First-principles data

Within SevenNet-0 (machine-learned potential), AuAl (space group R-3m) is found to have an average volume per atom of 17.5 Å³ per atom.

ZnHg2Te3 (space group C2) ((001) plane strained biaxially by -1%) was studied in Stillinger-Weber (force field) (remark: doubtful: it relaxed to a cell whose proportions differ from the given one's by over 8%), where its average volume per atom equals 29.1 Å³ per atom.

Within DFT-PBE, Er6Co2Sn (space group Immm) is found to have an average volume per atom of 24.4 Å³ per atom.

GaLi2 (space group Cmcm) was studied in DFT-r2SCAN (remark: doubtful), where its average volume per atom equals 15.1 Å³ per atom. Experimentally, it has a volume of 15.83 Å³/atom (diffraction).

Sr2ZnWO6 (space group Fm-3m) (at 8 GPa) was studied in r2SCAN+rVV10, where its average volume per atom equals 12.0 Å³ per atom. Measurements on Sr2ZnWO6 (Fm-3m) at ambient pressure find a volume of 12.59 Å³/atom (diffraction).

Within EAM (force field), TaW2 (space group Fmmm) is found to have an average volume per atom of 16.4 Å³ per atom.

AlInP2 (space group P-4m2) ((001) plane strained biaxially by +1.6%) was studied in PET-MAD-S 1.6 (machine-learned potential), where its average volume per atom equals 23.3 Å³ per atom.

theta-aluminum(III) oxide (space group C2/m) was studied in vdW-DF2, where its average volume per atom equals 10.1 Å³ per atom. Measurements on it find a volume of 9.37 Å³/atom (diffraction).